According to PBEsol, CaSn intermetallic in No. 63 (remark: doubtful) has a mean carrier speed at the Fermi energy of 3.869 10⁵ m/s.
According to PET-OMat-S (machine-learned potential), BaRu2Sb2S in No. 123 has a lowest optical-branch frequency at the BZ center (negative for an imaginary mode) of -207.6 1/cm.
According to PBEsol, In2AlGaO6 (indium aluminum gallium oxide) in No. 8 (-0.8% (001) biaxial strain) has a mean atomic volume of 11.2 Å^3/atom.
Experiment gives Cu3TaSe4 (P-43m) a = 5.664 Å (powder). According to PBEsol, Cu3TaSe4 in P-43m has a lattice constant a of 5.602 Å, a density ρ of 6.494 g/cm³ and a ⟨d_NN⟩ of 2.434 Å.
According to PBE+D3(BJ), TiSn3S3Se5 in No. 156 (+1% (0001) biaxial strain) has a lattice constant a of 3.744 Å, a lattice constant c of 23.37 Å, a density ρ of 5.239 g/cm³, a ⟨d_NN⟩ of 2.626 Å, a min. Sn–1NN distance of 2.608 Å and a distance from tin to the furthest atom in its first coordination sphere of 2.703 Å.
At the rev-vdW-DF2 level, InGa3N3Sb in No. 156 (-0.5% (0001) biaxial strain) shows an out-of-plane strain ε_⊥ for the (0001) orientation of 0.138 %.
At the PBEsol level, WMoO6 (tungsten molybdenum oxide) in No. 103 (-0.5% (001) biaxial strain) (remark: doubtful: the result may have an error that comes from the set-up or the analysis) shows an effective mass of electrons of 0.26 mₑ.
Experiment gives Cr3Si (Pm-3n) a volume of 11.81 Å³/atom (diffraction). According to PBE, A15 trichromium silicide has a mean atomic volume of 11.5 Å^3/atom.